monoclinic Y4Al2O9 by r2SCAN+rVV10, with faces that a learned potential relaxed and DFT didn't → energy of formation of a 5 nm nanocrystal based on surface slabs optimised with an ML potential instead of DFT -3.588 eV atom⁻¹
Cd1 Cu2 Zr1 (Fm-3m) by r²SCAN → incompressibility 127 GPa
Pb1 Sc1 Ti2 (Cmcm) by PBEsol → total magnetic moment per atom 0.00 Bohr magnetons per atom
Mg1 Se1 Te1 Zn1 (I2_12_12_1), neutral tellurium vacancy (V_Te), in the tellurium-rich limit by r2SCAN+rVV10 → ΔEf 3.39 eV
Hg1 Mg4 Se5 (P3m1) by r2SCAN+rVV10 → total magnetic moment per atom 0.00 Bohr magnetons per atom
β-strontium imide by HSE06 → calculated band-gap energy 3.10 eV
Cd4 Se1 Te3(100) surface (Pmm2) by r²SCAN → surface formation energy 0.28 J/m²
Ag2GeS3 (Cc) by HSE06 → calculated direct gap Eg^dir 2.16 eV, calculated Eg^SOC 2.03 eV; vs experimental value: Ag2GeS3 (Cmc21): smallest direct gap 2.13 eV (powder, UV-vis diffuse reflectance), band gap 2.04 eV (powder, UV-vis diffuse reflectance)
NaScW2O8 (P2/c), no spin by r²SCAN → incompressibility 126 GPa
Ag1 K3 Se8 Sn3 (P4/nbm) by r²SCAN → heat of formation -0.80 eV atom⁻¹
Co2FeGa (Fm-3m) by r²SCAN → maximum local magnetic moment 2.95 μB, μ_0M_s 1.32 T, absolute DOS spin polarization at EF 6 %; vs experimental value: saturation moment per atom 1.29 μB (at 4.2 or 5 K)
Mo2 O6 Sc1 (P4_2/mnm), neutral oxygen vacancy (V_O) by r²SCAN → net moment change per monovacancy (ΔM_vac) 2 μB
Ga2 Ge1 O5(110) surface (Cmcm) by r²SCAN → valence band maximum below the vacuum level 7.35 eV
AgP2 (silver diphosphide) (P2_1/c) by r²SCAN → mass per unit volume 4.97 g/cm^3, formation energy ΔEcp relative to the most competing phases 1 meV atom⁻¹, cohesive energy 3.27 eV atom⁻¹; vs experimental value: density 5.01 g/cm³
Zr2N2Se (P63/mmc) by HSE06 → calculated band-gap energy 1.15 eV
B1 Pd3(001) surface (Pnma) by r²SCAN (remark: on (001), O next to B, H to Pd) → activation barrier Ea for H2O(ads) dissociation calculated with the r2SCAN functional 0.72 eV, dissociative adsorption barrier of gas-phase H2O (r2SCAN) 0.22 eV, E_ads(dissociated H2O, adjacent fragments, r2SCAN) -1.49 eV, r2SCAN TS energy for H2O dissociation relative to the gas-phase molecule and clean surface 0.219 eV